Q: What does r2SCAN-L give for Pt2BaBAs (I4mm, No. 107)?
A: The volume per atom is 20.4 A^3/atom.

Task: estimate the DFT-PBEsol result for Mg2Pd3Sn2 (R3m).
Answer: volume per atom 18.1 A^3/atom

Q: What does hybrid DFT (HSE06) give for the francium rubidium copper telluride FrRbCu2Te2 (C2/m, No. 12)?
A: The volume per atom is 33.4 A^3/atom.

Q: What does TM give for the aluminum antimonide AlSb (P6_3/mmc, No. 194)?
A: The volume per atom is 22.6 A^3/atom.
In the lab, AlSb (F-43m) shows a volume of 28.86 Å³/atom (diffraction).

Task: estimate the GFN1-xTB (tight binding) result for ordered Ga0.4Al0.6As (Cm, No. 8) (uniaxial strain ε = -0.8% along [100]).
Answer: volume per atom 22.5 A^3/atom

Q: What does TM give for the strontium iridium aluminum silicide Sr2Ir2AlSi (P4mm, No. 99) (-3% (001) biaxial strain)?
A: The volume per atom is 22.6 A^3/atom.

Task: estimate the DFT-PBEsol result for the Ru-Ag compound RuAg (Pmma, No. 51).
Answer: volume per atom 15.1 A^3/atom

Task: estimate the PET-OMat-S (machine-learned potential) result for the tantalum zinc carbide Ta2ZnC (R3m, No. 160).
Answer: volume per atom 14.6 A^3/atom

Q: What does SCAN+rVV10 give for the Ti-Ta-Cr compound TiTaCr4 (F-43m, No. 216) (+1% (110) biaxial strain)?
A: The volume per atom is 13.3 A^3/atom.

Task: estimate the AM05 result for the La-Ni-Zn compound La2NiZn (Amm2, No. 38) (-1.5% (001) biaxial strain).
Answer: volume per atom 23.2 A^3/atom

Task: estimate the r2SCAN+D3(BJ) result for 3R-NbSe2 (R3m) (-0.5% biaxial strain in the (0001) plane).
Answer: volume per atom 21.9 A^3/atom
As measured, unstrained NbSe2 (R3m) has a volume of 21.62 Å³/atom (diffraction).

Task: estimate the rSCAN result for the iridium selenide IrSe2 (P4_2/mnm, No. 136).
Answer: volume per atom 20.8 A^3/atom
In the lab, IrSe2 (Pnma) shows a volume of 19.35 Å³/atom (diffraction).

Task: estimate the DFT-PBEsol result for Sr3V2O6 (I4/mmm) (remark: doubtful).
Answer: volume per atom 13.1 A^3/atom

Q: What does BEEF-vdW give for Ti3Si4C7 (R3m, No. 160) (+1% (10-10) biaxial strain)?
A: The volume per atom is 11.8 A^3/atom.

Q: What does DFT (r2SCAN) give for the cesium potassium indium chloride Cs2KInCl6 (R-3, No. 148)?
A: The volume per atom is 33.0 A^3/atom.

Q: What does hybrid DFT (HSE06) give for the silver germanide Ag5Ge (Amm2, No. 38)?
A: The volume per atom is 17.6 A^3/atom.

Task: estimate the PBEsol+D3 result for CaAsH (P2_1/m, No. 11).
Answer: volume per atom 17.9 A^3/atom

Task: estimate the optPBE-vdW result for TaAsO5 (P4/nmm, No. 129) (uniaxial strain ε = -1.2% along [110]).
Answer: volume per atom 13.2 A^3/atom

Q: What does r2SCAN+rVV10 give for ilmenite-type SnZnO3 (R-3, No. 148)?
A: The volume per atom is 11.3 A^3/atom.

Q: What does MACE-MPA-0+D3(BJ) (machine-learned potential) give for the cesium copper selenide CsCuSe (Cmcm, No. 63) (uniaxial strain ε = +2.4% along [100])?
A: The volume per atom is 35.7 A^3/atom.

Q: What does BLYP give for Ag3PS4 (P-43m, No. 215)?
A: The volume per atom is 24.5 A^3/atom.
In experiments on Ag3PS4 (Pmn21), the volume is 21.32 Å³/atom (diffraction).

Task: estimate the DFT-PBEsol result for γ-In2S3 (P-3m1).
Answer: volume per atom 23.0 A^3/atom
Measurements on In2S3 (R-3c) find a volume of 21.83 Å³/atom (diffraction).

Task: estimate the PET-MAD-S 1.6+D3(BJ) (machine-learned potential) result for Ba2Ag2SeTeCl2 (P4mm).
Answer: volume per atom 27.4 A^3/atom

Task: estimate the OFR2 result for the Au-Sn-Bi compound AuSnBi (F-43m, No. 216).
Answer: volume per atom 26.5 A^3/atom